Calculated properties

formula	symmetry	system	measured	method	result
AsI3	R-3	+2% uniaxial strain along [1-100]	unstrained AsI3 (R-3): volume 40.19 Å³/atom (diffraction)	r2SCAN+D3(BJ)	cell volume per atom 39 Å3/atom
HfSi3O8	C2/m	in the GeSi3O8 lattice	-	DFT (LDA)	calculated E_gap 3.5 eV
LuGa2AlO6	Cm	-	-	MACE-MPA-0 (machine-learned potential)	lowest q = 0 optical phonon frequency ν_opt (minus sign if imaginary) 71.56 1/cm
RuCuAl12	Amm2	-	-	DFT (PBE)	average DOS within approximately ±0.4 eV of the Fermi level 0.421 states/eV per atom
sodium aurate	C2/m	-	-	hybrid DFT (HSE06)	calculated smallest valence-to-conduction band gap at the same k-point 3.332 eV
ordered Sn0.25Si0.25Ge0.5	P3m1	uniaxial strain ∥ [11-20]: +3%	-	LDA+SOC	average DOS within approximately ±0.2 eV of the Fermi level 0.077 states/eV per atom
Sc2O2Se	I4/mmm	-	-	DFT (PBE)	lowest q = 0 optical phonon frequency ν_opt (minus sign if imaginary) -29.35 1/cm
ordered YGaAl0.5In0.5N3	P1	uniaxial strain ∥ [001]: -0.75%	-	HSE06@PBE	calculated E_gap 3.6 eV
ordered In0.5Ga0.5S0.5Se0.5	-	sheet	-	DFT (PBE)	calculated smallest valence-to-conduction band gap at the same k-point 1.344 eV
ordered InAs0.5Sb0.5	P3m1	+3% isotropic strain within the (0001) plane	-	DFT (PBE)	cell volume per atom 35 Å3/atom
ordered Ba0.5Sr0.5TiO3	Pm	-	-	DFT (r2SCAN)	electron effective mass 0.81 m_0
TaSiC2	P3m1	-	-	DFT (PBEsol)	theoretical density 7.972 g/cm^3; mean nearest-neighbour distance 1.956 angstrom; unit cell dimension a 3.210 angstrom; unit-cell parameter c 21.77 angstrom; ⟨d⟩ from the Ta site to its 4 NNs 2.061 angstrom
ordered KTa0.5Nb0.5O3	Fm-3m	-	-	DFT (r2SCAN)	vt (polycrystal) 4.703 km s⁻¹; Debye temperature from elastic constants 664.2 K
Ta2Nb3N5	R-3m	at 20 GPa	-	LAK	average DOS within approximately ±0.2 eV of the Fermi level 0.414 states/eV per atom
ordered Hf0.8Zr0.2N	R-3m	-	-	AM05	calculated E_gap 0.0 eV
Cd2ZnSTe2	Imm2	-	-	DFT (LDA)	cell volume per atom 27 Å3/atom